Calculated properties

crystal; space group; case; functional; total magnetic moment per atom [μB/atom]; experiment
FeCoNi; Pnma; -; MS1; 1.67; Fe0.333Co0.333Ni0.333 (alloy, Fm-3m): saturation moment per atom 1.702 μB (5 K, SQUID magnetometry)
Sr3MgFe2O9; P-3m1; -3% biaxial strain in the (0001) plane; PBEsol+U; 0.00; -